compound  symmetry  case  theory  remark  result  experiment
Cr3Ir  Pm-3n  Al substituting for Ir, 1 in 8  PBEsol  -  N(E) within ~0.4 eV of EF 1.238 states/eV per atom  -
VNi  P4/nmm  Au substituting for Ni, 1 in 16  r2SCAN  -  N(E) within ~0.4 eV of EF 0.896 states/eV per atom  -
monoclinic Sc₅SiS₅  C2/m  neutral S_Si, 44 atoms per supercell, pure elements as reference  vdW-DF3-opt1  doubtful: it includes the strain energy of another functional's geometry  E_f -2.88 eV  -
tetragonal SrRhPF  P4/nmm  Sb_P, on 1 of 8 sublattice sites  PBEsol  -  substitution energy 0.96 eV  -
cubic Y₃Ni₆Al₂  Im3̄m  Sn_Al, on 1 of 8 sublattice sites  PBEsol  -  N(E) within ~0.4 eV of EF 0.682 states/eV per atom  -
rhombohedral thallium trichlorostannate  R3̄  neutral Tl_Sn, 30 atoms per supercell  HISS  -  theoretical largest gap near EF 1.413 eV; theoretical gap between the highest occupied and lowest unoccupied levels 0.911 eV; total magnetization of the cell 1 μB; maximum local spin moment 0.311 μB  -
orthorhombic Ir₈Al₇Co  Cmmm  middle impurity pair  r2SCAN  -  shortest Co–Co distance 4.225 angstrom  -
monoclinic K₂BaThS₄  P2/m  -  HSE06  -  theoretical largest gap near EF 3.217 eV; theoretical gap between the highest occupied and lowest unoccupied levels 3.217 eV  -
monoclinic AgBi₂O₃F  P2₁/m  -  r²SCAN+rVV10  -  theoretical largest gap near EF 1.708 eV; theoretical gap between the highest occupied and lowest unoccupied levels 1.708 eV  -
orthorhombic Y₃GaN  Cmcm  neutral V_Y (14-fold site), 30 atoms per supercell, pure elements as reference  r2SCAN  -  E_f 3.00 eV  -
SrCaSi  P-62m  -  PET-MAD-S 1.6 (machine-learned potential)  -  atomic volume 30.3 Å3/atom  SrCaSi (Pnma): volume 30.63 Å³/atom (diffraction)
scheelite yttrium orthoniobate  -  Mn_Nb, on 1 of 10 sublattice sites  PBEsol+SOC  -  total magnetization of the cell 1.999 μB; maximum local spin moment 1.594 μB; maximum absolute site-resolved orbital moment m_orb 0.028 μB  -
cubic CaY₂O₄  Fd3̄m  -  HSE06  -  formation energy from the elements -3.54 eV/atom  -
monoclinic AuBS₂  P2₁  -  mBJ  -  mh* (harmonic average over directions) 0.735 m0  -
(110) tetragonal V₄Mo₄Cr surface  I4/mmm  12.8 Å thick film  HSE06  -  N(E) within ~0.2 eV of EF 0.570 states/eV per atom  -
monoclinic In₂AlGa₅P₆Sb₂  Cm  -  PBEsol  -  atomic volume 23.5 Å3/atom  -
SrCu2Se2  P-3m1  (11-20) surface, 8.2 Å film  WC  -  ionisation energy 3.72 eV  -
tetragonal Ga₆Sn  P4/nbm  -  HSE06  -  theoretical energy band gap 0.00 eV  -
orthorhombic Y₄PtAu₃  Pmm2  neutral V_Y (next to 5 Au and 2 Pt), 32 atoms per supercell  r²SCAN+D3(BJ)+SOC  -  N(E) within ~0.4 eV of EF 0.605 states/eV per atom  -
orthorhombic Nb₅B₂As  Fmmm  neutral V_Nb (3-fold site), 32 atoms per supercell, pure elements as reference  LDA  doubtful: it includes the strain energy of another functional's geometry  E_f 4.22 eV  -
orthorhombic VW₄Si₁₀  Fmmm  -  PBEsol  -  formation energy from the elements -0.47 eV/atom  -
(110) orthorhombic CoPt₂Ni surface  Pmm2  6.5 Å thick film  HSEsol  doubtful: the cells may be in different spin or electronic states, so their differences needn't come from the stated change  N(E) within ~0.2 eV of EF 0.338 states/eV per atom; spin polarisation of the electronic states near the Fermi level -20.55 %; maximum local spin moment 2.492 μB  -
VMoNbS₆  -  free-standing 2D crystal  r2SCAN  -  a-axis lattice constant 3.242 angstrom; cell parameter along the b axis 16.81 angstrom; thickness excluding van der Waals radii 3.139 angstrom  -
KAuCl4  P21/c  (001) surface, 12.0 Å film  r2SCAN  -  surface energy per unit area 0.13 J/m2  -